We ran PET-OMat-S (machine-learned potential) on Pt4GeSi3 (space group Cmc21) and found that its ΔHf is -0.61 eV/atom.

We ran DFT-LDA on HgLaTe2 (space group R-3m) and found that its ΔHf is -0.83 eV/atom.

When CdTiN2 (space group R-3m) is calculated with DFT (PBE) (remark: doubtful: it includes the strain energy of another functional's geometry), the ΔHf is -0.48 eV/atom.

We ran DFT (PBE) on ZnCo2Te4 (space group Fd-3m) (remark: doubtful) and found that its ΔHf is -0.19 eV/atom.

We ran SCAN on YAl2 (space group Fd-3m) (remark: doubtful: it includes the strain energy of another functional's geometry) and found that its ΔHf is -0.58 eV/atom. Experiment gives it a formation enthalpy of -160.4 kJ/mol (Calvet calorimetry).

When Hg3Zn3SeTe5 (space group P3m1) is calculated with r2SCAN meta-GGA, the ΔHf is -0.36 eV/atom.

When Ge3Sn3N8 (space group Cc) is calculated with r2SCAN meta-GGA, the ΔHf is 0.05 eV/atom.

When Sb4Bi3Cl3 (space group C2/m) is calculated with PET-OMat-S (machine-learned potential), the ΔHf is -0.21 eV/atom.